DFT results

According to HSE06, tetragonal Cs3KS2 [P-4m2] has a volume of 42.9 Å³/atom. According to rMS-RPBEl, PdAuSb4 [P4/mmm] has a volume of 24.8 Å³/atom. At the GGA-PBEsol level, monoclinic Ba2Ag2Al2GaSn3 [C2] shows a volume of 25.2 Å³/atom. According to PET-MAD-S 1.6 (machine-learned potential), ScIn3Zn2N2 [Amm2] has a volume of 16.8 Å³/atom. At the HSE06 level, triclinic Hf4Zr2S3 [P-1] shows a volume of 19.5 Å³/atom. At the r²SCAN level, Ta2B [I4/mcm] shows a volume of 13.6 Å³/atom. In the lab, it shows a volume of 13.56 Å³/atom (diffraction). According to r²SCAN, tetragonal Ti4Ga5Sn [P4/m] has a volume of 16.2 Å³/atom. At the GGA-PBEsol level, monoclinic Ti2TaSiGe5 [C2] shows a volume of 15.3 Å³/atom. At the PET-OMat-S+D3(BJ) (machine-learned potential) level, monoclinic BaScAgSe3 [P21/m] shows a volume of 25.1 Å³/atom. At the r²SCAN level, tetragonal MgPt5Zn4 [P4/mmm] shows a volume of 14.4 Å³/atom. At the GGA-PBEsol level, tetragonal CuGa2Te4 [I-42m] shows a volume of 28.1 Å³/atom. According to r²SCAN+rVV10, Y2IrNi [P21/m] has a volume of 20.6 Å³/atom. According to SevenNet-l3i5 (machine-learned potential), rhombohedral Cd2HgO3 [R-3m] has a volume of 16.0 Å³/atom. At the r²SCAN level, tetragonal TiAu3Zn2 [P4/mmm] shows a volume of 16.1 Å³/atom. According to rVV10, CoTeS [P3m1] has a volume of 19.6 Å³/atom. According to GGA-PBEsol, monoclinic CoPt2Ni3 [Cm] has a volume of 12.2 Å³/atom. At the r²SCAN level, orthorhombic Au6Ag5Cu [Immm] shows a volume of 16.9 Å³/atom. According to GGA-PBEsol, hexagonal YTiPt [P-62m] has a volume of 20.0 Å³/atom. According to GGA-PBEsol, cubic anhydrous magnesium sulfate [F-43m] has a volume of 19.8 Å³/atom. When MgSO4 (Pnma) is measured, the volume is 11.39 Å³/atom (300 K, diffraction). According to GGA-PBEsol, orthorhombic Hf2Co2Zn [Immm] (remark: doubtful: it relaxed to a cell whose proportions differ from the given one's by over 8%) has a volume of 14.9 Å³/atom. At the HSE06 level, monoclinic BaSrHf2O6 [Pm] shows a volume of 21.2 Å³/atom. At the r²SCAN level, triclinic Y4Pt4GaSn5 [P1] shows a volume of 21.8 Å³/atom. According to GGA-PBEsol, orthorhombic CeNiAlSi3 [Cmcm] has a volume of 15.9 Å³/atom. At the r²SCAN level, orthorhombic SrLa5Au6 [Cmmm] shows a volume of 27.0 Å³/atom.